First-principles data

| Compound | Symmetry | Functional | Remark | Result | measured |
|---|---|---|---|---|---|
| RbFeF₃ | C2/m | r2SCAN+rVV10 | - | largest atomic magnetic moment 3.45 μ_B; μ_0M_s 0.32 T; min(E_non-FM) − EFM -28 meV per magnetic atom | RbFeF3 (perovskite, Pm-3m): ordered moment = 4.3 μB (for Fe, neutron diffraction); RbFeF3 (phase not stated): saturation moment per atom = 0.103 μB (1.46 K, weak spontaneous moment) |
| Mn2TeO6 | P42/mnm | r2SCAN+U | - | largest atomic magnetic moment 3.42 μ_B; μ_0M_s 0.00 T; min(E_non-FM) − EFM -24 meV per magnetic atom | - |
| CaCo₃O₆ | Cm | DFT-r2SCAN | the magnetic order is undecided | largest atomic magnetic moment 0.29 μ_B; μ_0M_s 0.00 T; Fermi-level spin polarization magnitude 0.0 %; min(E_non-FM) − EFM -1 meV per magnetic atom | - |
| NaCaV₂Se₄ | P2/m | r2SCAN+rVV10 | the magnetic order is undecided | largest atomic magnetic moment 2.34 μ_B; μ_0M_s 0.35 T; Fermi-level spin polarization magnitude 100 %; min(E_non-FM) − EFM 1 meV per magnetic atom | - |
| Na₂Fe(O₂)(PO₄) | P-1 | r2SCAN+U | - | largest atomic magnetic moment 3.87 μ_B; μ_0M_s 0.00 T; min(E_non-FM) − EFM -47 meV per magnetic atom | - |
| KTb₂NiO₅ | Pnma | r2SCAN+U | 4f moments left out; the magnetic order is undecided | largest atomic magnetic moment 0.94 μ_B; μ_0M_s 0.10 T; min(E_non-FM) − EFM 0.0 meV per magnetic atom | - |
| Sr₅Sb₃ | P6₃/mcm | DFT-PBE | - | largest atomic magnetic moment 0.05 μ_B; μ_0M_s 0.03 T; Fermi-level spin polarization magnitude 2 %; min(E_non-FM) − EFM 16 meV per magnetic atom | - |
| YNiO3 | P21/c | DFT-HSE06 | - | largest atomic magnetic moment 1.62 μ_B; μ_0M_s 0.22 T | ordered moment = 0.7 μB (monoclinic distorted perovskite, insulating state, powder, for Ni) |